Q: What does DFT-PBE give for the (100) In3As2Sb surface in #44 (film thickness 4.5 Å)?
A: The electron affinity is 3.69 eV.

Task: estimate the DFT (r2SCAN) result for the (111) cuprite-type Ag2O surface in #224 (film thickness 5.4 Å).
Answer: electron affinity 4.55 eV

As measured, SnO (P4/nmm) has an electron affinity of 3.8 eV (printed film about 4 nm thick, UPS).
Q: What does DFT (LDA) give for a two-dimensional structure of SnO in #31 (2-layer stack)?
A: The electron affinity is 3.43 eV.

Q: What does HSE06@PBE give for the (11-20) surface of CdZnS2 in R3m (5.9 Å film)?
A: The electron affinity is 3.65 eV.

Task: estimate the rVV10 result for a two-dimensional structure of SnMgO2 in #39 (2-layer stack).
Answer: electron affinity 3.74 eV

In the lab, SiO2 (amorphous) shows an electron affinity of 0.9 eV (298 K).
Task: estimate the DFT-PBEsol result for the (0001) surface of α-quartz SiO2 in P3121 (10.9 Å film).
Answer: electron affinity 4.71 eV

In experiments on BiSI (Pnma), the electron affinity is 4.3 eV (film, nanostructure, UPS ionisation energy minus optical gap).
Q: What does DFT-PBE give for a (010)-oriented surface of demicheleite-(I) (BiSI) (film thickness 4.2 Å)?
A: The electron affinity is 3.74 eV.

Q: What does DFT-PBE give for the (110) zincblende Si0.5Ge0.5 surface (H-terminated 9.8 Å slab)?
A: The electron affinity is 3.35 eV.

Q: What does DFT (LDA) give for the (010) MgZn2S3 surface in #9 (film thickness 11.5 Å)?
A: The electron affinity is 3.62 eV.

Experiment gives HfO2 (phase not stated) an electron affinity of 2.5 eV.
Task: estimate the DFT-PBE result for the (001) rutile HfO2 surface (film thickness 4.8 Å).
Answer: electron affinity 2.06 eV

Q: What does DFT-PBEsol give for the (010) ordered MgSe0.75Te0.25 surface in #8 (film thickness 4.3 Å)?
A: The electron affinity is 3.29 eV.

Task: estimate the HSE06@PBE result for a sheet of beta-GaS in P63/mmc (3 layers).
Answer: electron affinity 3.74 eV

Q: What does vdW-DF2 give for a two-dimensional structure of 2H-WTe2 (3-layer stack)?
A: The electron affinity is 3.92 eV.

Task: estimate the PW91 result for a thin film exposing the (110) face of Si2N2O (slab thickness of about 9 Å).
Answer: electron affinity 3.09 eV

Q: What does HSE06@PBE give for the (110) Sr2InPO6 surface in #225 (film thickness 5.4 Å)?
A: The electron affinity is 2.30 eV.

Task: estimate the DFT-PBEsol result for the (110) SnWO4 surface in #109 (film thickness 4.8 Å).
Answer: electron affinity 2.82 eV

Task: estimate the PBE+D3(BJ) result for a two-dimensional structure of LiCuBr2 in #115 (1L nanosheet).
Answer: electron affinity 3.03 eV

Q: What does HSE06@PBE give for a (010)-oriented surface of bismite (Bi2O3) (film thickness 4.0 Å)?
A: The electron affinity is 1.92 eV.

Q: What does DFT (r2SCAN) give for a two-dimensional structure of 1T-Sc2CCl2 (1L nanosheet)?
A: The electron affinity is 4.95 eV.

Task: estimate the r²SCAN+D4 result for the (10-10) 2H-AlP surface (film thickness 6.7 Å).
Answer: electron affinity 3.81 eV

When BaSe (cubic, Fm-3m) is measured, the electron affinity is 0.95 eV (298 K).
Q: What does WC give for the (001) rocksalt BaSe surface (film thickness 16.4 Å)?
A: The electron affinity is 2.47 eV.

Task: estimate the revPBE result for a thin film exposing the (110) face of ScN (slab thickness of about 10 Å).
Answer: electron affinity 2.38 eV

Q: What does DFT-PBEsol give for the (001) Ag2CO3 surface in #11 (film thickness 14.8 Å)?
A: The electron affinity is 5.37 eV.

Task: estimate the DFT (r2SCAN) result for the (100) GeSc2S4 surface in #119 (film thickness 7.8 Å).
Answer: electron affinity 3.91 eV

Q: What does DFT-PBEsol give for the (001) surface of ZnWO4 in P2/c (10.0 Å film)?
A: The electron affinity is 4.79 eV.

Task: estimate the hybrid DFT (HSE06) result for a sheet of AlBN2.
Answer: electron affinity 1.66 eV

Q: What does DFT (LDA) give for the (100) Ga3N2As surface in #44 (film thickness 6.9 Å)?
A: The electron affinity is 4.11 eV.

Task: estimate the PBE0@PBE result for a two-dimensional structure of La2GeBr2 in #166 (2-layer stack).
Answer: electron affinity 3.78 eV

Task: estimate the r²SCAN+D3(BJ) result for a two-dimensional structure of HfSSe in #10 (2-layer stack).
Answer: electron affinity 5.15 eV

Task: estimate the hybrid DFT (HSE06) result for the (110) Ge2N2O surface in #44 (film thickness 11.8 Å).
Answer: electron affinity 4.72 eV

Task: estimate the PBE+D3(BJ) result for a two-dimensional structure of ordered PtSe1.5Te0.5 in #156 (1L nanosheet) (remark: doubtful).
Answer: electron affinity 4.55 eV

Q: What does DFT-PBEsol give for the (110) chalcopyrite AgInSe2 surface (film thickness 10.9 Å)?
A: The electron affinity is 4.53 eV.